Sn5Al6 (space group R-3c) by MACE-MPA-0 (machine-learned potential) → incompressibility 48 GPa
IrCs2ClBr5 (space group I4mm) by PBEsol → incompressibility 12 GPa
Na2Al2Se3S (space group P1) by PET-OMat-S (machine-learned potential) → incompressibility 15 GPa
Ca2KCsP2 (space group P4mm) by PET-OMAD-S+D3(BJ) (machine-learned potential) → incompressibility 27 GPa
Na2ThAs2 (space group P-3m1) by PET-OMat-S (machine-learned potential) → incompressibility 42 GPa
c-BAs, at 12 GPa by AFQMC → incompressibility 191 GPa; vs experiment: BAs (zinc blende, F-43m) at ambient pressure: bulk modulus 148 GPa
V2CO (space group P4/mmm) by MACE-MPA-0 (machine-learned potential) (remark: not the ground state) → incompressibility 147 GPa
SnInCu (space group P2_1/m) by PBEsol → incompressibility 65 GPa
Sc3Si5 (space group P-62m) by MACE-MPA-0 (machine-learned potential) → incompressibility 92 GPa
Zn2Ba2SiGe (space group P-6m2) by PET-MAD-S 1.6 (machine-learned potential) → incompressibility 48 GPa
In4GaP2As3 (space group I-4m2) by PBEsol → incompressibility 62 GPa
W4Zn3MgO16 (space group P2) by PET-OMAD-S+D3(BJ) (machine-learned potential) → incompressibility 158 GPa
Ag2Na4BrCl5 (space group Cmmm) by PET-OMat-S+D3(BJ) (machine-learned potential) → incompressibility 33 GPa
Al3RuMn2 (space group P4/mmm) by PBEsol → incompressibility 165 GPa
Tl2AgNaS2Se2 (space group C2) by PET-OMAD-S (machine-learned potential) → incompressibility 39 GPa
ZnNiRuZr (space group Pmmm) by PET-OMat-S (machine-learned potential) → incompressibility 163 GPa